CdS (cadmium monosulfide) (P6_3/mmc) | PBEsol | volume per atom: 20.1 A^3/atom [lab value: CdS (F-43m): volume = 24.81 Å³/atom (diffraction)]
cubic antiperovskite Sr3PbO | PBEsol (remark: doubtful; without LO-TO splitting) | maximum zone-center phonon frequency (no LO-TO splitting): 243 cm^-1
TiAgIr2 (P4/mmm) | revPBE | calculated VBM–CBM gap: 0.00 eV
KNa2Sb (Fm-3m), at 3 GPa | PBE0@PBE | calculated VBM–CBM gap: 2.64 eV [lab value: KNa2Sb (Fm-3m) at ambient pressure: band gap = 1.0 eV]
rock-salt HfN (Fm-3m) | r²SCAN | formation enthalpy: -1.88 eV per atom [lab value: formation enthalpy = -88.2 kcal/mol, or -1.91 eV/atom (B1, 298 K)]
gray tin (elemental tin), +0.75% biaxial strain in the (110) plane | PBEsol | volume per atom: 35.3 A^3/atom [lab value: unstrained Sn (Fd-3m): volume = 34.19 Å³/atom (diffraction)]
KSnSb (P6_3mc) | rev-vdW-DF2 | volume per atom: 37.6 A^3/atom [lab value: volume = 35.89 Å³/atom (diffraction)]
Nb2CGa MAX phase (P6_3/mmc) | r²SCAN | volume per atom: 14.5 A^3/atom